HfSi3C4 (P3m1), at 1.5 GPa
functional: HSE06
calculated band gap: 1.60 eV

cubic CaF2, +2% uniaxial deformation along [001]
functional: revPBE+D3(BJ)
calculated band gap: 7.22 eV
observed: unstrained CaF2 (Fm-3m): band gap = 12.0 eV

Ba2SnTiO6 (P4/mmm)
functional: r²SCAN
calculated band gap: 2.15 eV

8H-ZnS (P63mc), (10-10)-plane biaxial strain: +1%
functional: PBEsol
calculated band gap: 1.99 eV
observed: unstrained ZnS (8H, P63mc): band gap = 3.83 eV

MgCdZnO3 (Cm), +1% uniaxial deformation along [001]
functional: LDA
calculated band gap: 0.72 eV

monoclinic NaOH (P21/m), -1.5% uniaxial deformation along [010]
functional: HSE06
calculated band gap: 4.78 eV

BaTiO3 (Amm2)
functional: GW (G0W0 from LDA)
calculated band gap: 3.79 eV
observed: BaTiO3 (tetragonal perovskite): band gap = 3.2 eV (approximate value)

ordered W0.25Mo0.75O3 (Pm), (001)-plane biaxial strain: +1.5%
functional: HSE06@PBE
calculated band gap: 3.18 eV

CoPd3 (P4/mmm), lattice fixed to that of CoNi3
functional: rSCAN
calculated band gap: 0.00 eV

2H-ZnSe
functional: HSE06@PBE
calculated band gap: 2.43 eV
observed: band gap = 2.8 eV (wurtzite)

B1 KI
functional: PBEsol
calculated band gap: 3.87 eV
observed: band gap = 6.3 eV (rocksalt, 80 K, direct, Γ15(3/2)-Γ1 interband threshold, optical absorption)

Ga3N2P (P3m1), (0001)-plane biaxial strain: -1.2%
functional: PBEsol
calculated band gap: 0.00 eV

NiIn4 (Ccce), +2% biaxial strain in the (001) plane, other dimensions held
functional: PBE
calculated band gap: 0.00 eV

In4TeSe2S (P3m1), ordered P3m1 structure with 0% unlike-atom pairs
functional: PBE+D3(BJ)
calculated band gap: 0.21 eV

ordered Cd0.5Zn0.5S (P3m1), lattice fixed to that of CdZnSe2
functional: PBE+D3
calculated band gap: 0.98 eV

ordered Sn0.5Ge0.25Si0.25 (P-4m2), external pressure of 1.5 GPa
functional: HSE06
calculated band gap: 0.68 eV